Computed values

Task: estimate the HISS result for the (10-11) surface of Cu3Si2 (space group R-3m) (9.3 Å film) (remark: doubtful: it includes the strain energy of another functional's geometry).
Answer: surface energy 1.2 J m-2

Task: estimate the SCAN+rVV10 result for Ti6Ag5Au3 (space group Amm2) (remark: doubtful: it includes the strain energy of another functional's geometry).
Answer: ΔHf -0.3 eV per atom

Task: estimate the GGA-PBEsol result for Ir substituting for Zn in chalcopyrite ZnGeP2 (space group I-42d) (1 in 8).
Answer: calculated largest energy gap near the Fermi level 0.341 eV and calculated occupied-unoccupied gap 0.000 eV
When undoped ZnGeP2 (I-42d) is measured, the band gap is 2.0 eV (single crystal, absorption edge and electroreflectance).

Task: estimate the HSE06 hybrid DFT result for B incorporated on the N sublattice in Co3CuN (space group Pm-3m) (sublattice concentration 1/8).
Answer: net spin magnetization integrated over the cell 43.8 Bohr magnetons and maximum local spin moment 1.956 Bohr magnetons

Task: estimate the r2SCAN meta-GGA result for YS2 (space group P2_1/c).
Answer: directionally averaged hole effective mass (harmonic mean) 0.355 m_e, VRH shear modulus G 47.56 GPa, Hill Young's modulus EH 120.3 GPa, isotropic Poisson ratio (VRH) 0.265 and longitudinal wave velocity of the polycrystalline aggregate 5.951 km/s

Q: What does GGA-PBEsol give for a (100)-oriented EuC2 surface (space group I4/mmm) (film 7.6 angstroms in thickness)?
A: The average DOS within approximately ±0.2 eV of the Fermi level is 2.546 states/eV per atom, the spin polarization near the Fermi level is 95.53 % and the maximum local spin moment is 6.616 Bohr magnetons.

Task: estimate the SCAN+rVV10 result for neutral Mo on the Na site (site 2 of 2) in NaMoO2 (space group P-1) (32-atom simulation cell, with respect to the elemental phases) (remark: doubtful: it includes the strain energy of another functional's geometry).
Answer: E_f 7.0 eV

Task: estimate the GGA-PBEsol result for Ta5Nb2MoC8 (space group Pm).
Answer: atomic volume 11 Å3/atom

Q: What does GGA-PBEsol give for neutral Ga on the Ru site in MgSc4RuGa2 (space group R-3m) (supercell size: 32 atoms)?
A: The average DOS within approximately ±0.4 eV of the Fermi level is 0.451 states/eV per atom.

Task: estimate the HSE06 hybrid DFT result for the (001) surface of Ca3N2 (space group C2/m) (15.1 Å film).
Answer: IP 2.7 eV

Task: estimate the r2SCAN+rVV10 result for a neutral Sn vacancy (9-fold site) in Y3NiSn5 (space group P31m) (27-atom simulation cell, with respect to the elemental phases).
Answer: E_f 0.6 eV

Q: What does r2SCAN meta-GGA give for Zn substituting for Co (site 1 of 2) in Y5Co2Si (space group Fmmm) (1 in 8)?
A: The cell parameter a is 10.48 Å, the b lattice parameter is 10.69 Å, the unit-cell parameter c is 13.28 Å, the mean separation between the doped site and its nearest neighbour (NN) is 2.645 Å and the change in cell volume per atom is 0.650 %.

Q: What does PET-OMAD-S (machine-learned potential) give for LaPtAuAl2 (space group P4/nmm)?
A: The single-crystal elastic constant C44 is 34.22 GPa, the isotropic Poisson ratio (VRH) is 0.416, the longitudinal wave velocity of the polycrystalline aggregate is 3.609 km/s, the transverse sound velocity vt of the polycrystalline aggregate is 1.371 km/s and the elastic Debye temperature θD is 171.4 K.

Q: What does HSE06 hybrid DFT give for the (100) surface of Pd3InSn2 (space group Cmcm) (12.2 Å film) (remark: doubtful: it includes the strain energy of another functional's geometry)?
A: The surface energy is 1.1 J m-2.

Task: estimate the r2SCAN meta-GGA result for a neutral Br vacancy (2-fold site) in CaTl2Br4 (space group P-1) (35-atom cell).
Answer: net spin magnetization integrated over the cell 1.001 Bohr magnetons and maximum local spin moment 0.098 Bohr magnetons

Task: estimate the DFT-LDA result for the (100) surface of Ba5SSe4 (space group Immm) (9.2 Å film).
Answer: IP 4.2 eV

Task: estimate the GGA-PBEsol result for a neutral Ge vacancy (site 5 of 7) in Ge7Si5 (space group Pm) (24-site supercell, μ_Ge at the Ge-rich limit).
Answer: E_f 2.7 eV

Task: estimate the HSE06 hybrid DFT result for a (110) film of Al2SbBi (about 9 Å thick).
Answer: calculated bandgap energy 1.1 eV

Task: estimate the GGA-PBEsol result for the (11-20) surface of V4C3 (space group R-3m) (5.8 Å film).
Answer: surface energy 3.6 J m-2

Q: What does BLYP give for a (11-20)-oriented PdNiAuIn2 surface (space group P3m1) (film 8.7 angstroms in thickness) (remark: doubtful)?
A: The average DOS within approximately ±0.2 eV of the Fermi level is 0.531 states/eV per atom.

Task: estimate the GGA-PBEsol result for neutral In on the Y site in Y2Cu3InGa4 (space group P-4m2) (30-atom simulation cell, with respect to the elemental phases).
Answer: E_f 3.2 eV

Task: estimate the r2SCAN+SOC result for Ru substituting for Al in Zr3AlC2 MAX phase (space group P63/mmc) (1 in 6).
Answer: average DOS within approximately ±0.4 eV of the Fermi level 0.338 states/eV per atom

Q: What does r2SCAN+SOC give for Te incorporated on the P sublattice in TiPt5P (space group P4/mmm) (sublattice concentration 1/4)?
A: The substitutional energy is 2.6 eV.

Task: estimate the r2SCAN meta-GGA result for Cs6Tl3Ti3Br16Cl2 (space group I4mm) (dopants far apart) (remark: doubtful: the cells may be in different spin or electronic states, so their differences needn't come from the stated change).
Answer: E_int of the pair (< 0 for attraction) 0.163 eV